DFT results

Compound & Space group & Case & Method & Remark & Result & lab value \\
\hline
tetragonal ScFeSi & P4/nmm & Co$_{Fe}$ defect, 1 in 8 & PBEsol & - & mean density of states in a window of roughly ±0.4 eV centred on E$_{F}$ 0.837 states/eV per atom & - \\
tetragonal LaRh$_{2}$SbAs & P4/nmm & - & PBEsol & - & V/N 20 Å³/atom & - \\
monoclinic Pd$_{3}$Ag$_{8}$ & C2/m & - & PET-OMat-S (machine-learned potential) & - & incompressibility 106 GPa & - \\
monoclinic Ba$_{4}$SiCl$_{4}$ & C2/m & (010) surface, 9.3 Å film & HSE06 & - & specific surface energy 0.4 J/m2 & - \\
orthorhombic Ag$_{7}$Al$_{3}$ & Pmm2 & (110) surface, 4.7 Å film & LDA & doubtful & mean density of states in a window of roughly ±0.2 eV centred on E$_{F}$ 0.307 states/eV per atom & - \\
tetragonal BaZrO$_{3}$ & I4/mcm & Pd$_{Zr}$ defect, 1 in 6 & r2SCAN & - & computed largest spacing between adjacent energy levels near the Fermi level 1.426 eV; computed ε(lowest unoccupied) − ε(highest occupied) 1.426 eV & BaZrO3 (Pm-3m): optical gap 4.76 eV (assuming an indirect gap, at an unstated temperature, from a Tauc plot of transmission, on a single crystal) \\
cubic KBaHgSb & F-43m & (110) surface, 14.4 Å film & PBEsol & - & conduction band minimum below the vacuum level 2.3 eV & - \\
orthorhombic Ag$_{3}$AsSe$_{4}$ & Pmn2$_{1}$ & Bi$_{As}$ defect, 1 in 4 & r2SCAN & - & unit-cell parameter a 8.238 Å; b-axis length 7.315 Å; c-axis lattice parameter 6.916 Å; mean dopant-site bond length (CN = 4) 2.662 Å; relative change in mean atomic volume 2.898 % & - \\
tetragonal Ti$_{5}$MoSi$_{2}$ & P-4m2 & - & r2SCAN & - & mass density 5.336 g/cm^3; mean NN distance 2.538 Å; unit-cell parameter a 4.953 Å; c-axis lattice parameter 4.965 Å; mean interatomic distance between titanium and its 14 nearest neighbouring atoms 2.883 Å & - \\
rhombohedral Hf$_{2}$WTiC$_{4}$ & R3m & (11-20) surface, 6.3 Å film & r2SCAN+SOC & - & mean density of states in a window of roughly ±0.2 eV centred on E$_{F}$ 0.349 states/eV per atom & - \\
Rh$_{8}$Pt & - & (110)-oriented film, about 11 Å thick ({100} on the underlying cubic axes), with Au for the outermost Rh & PBEsol & - & mean NN distance 2.657 Å; vertical height h between the lowest and highest atoms 9.874 Å; first-neighbor distance from a substitutional site to the film's host atoms 2.835 Å & - \\
Mg2LaZn4 & I4/mmm & (100) surface, 3.5 Å film & SevenNet-l3i5 (machine-learned potential) & - & specific surface energy 0.8 J/m2 & - \\
tetragonal MoPd$_{2}$ & I4/mmm & Vac$_{Mo}^{×}$ defect, 27-atom cell & HSE06 & - & mean density of states in a window of roughly ±0.4 eV centred on E$_{F}$ 0.585 states/eV per atom & - \\
tetragonal Ca$_{4}$BiTe$_{2}$Br & I4/mmm & (100) surface, 9.4 Å film & HISS+SOC & doubtful: it includes the strain energy of another functional's geometry & specific surface energy 0.3 J/m2 & - \\
Mn2AlO6 & - & (10-10) film, about 8 Å thick (on the ordered crystal's own axes) & PBEsol+DMFT & - & computed bandgap 0.0 eV & - \\
Au2GeSb & R-3m & - & HISS & - & computed bandgap 0.0 eV & - \\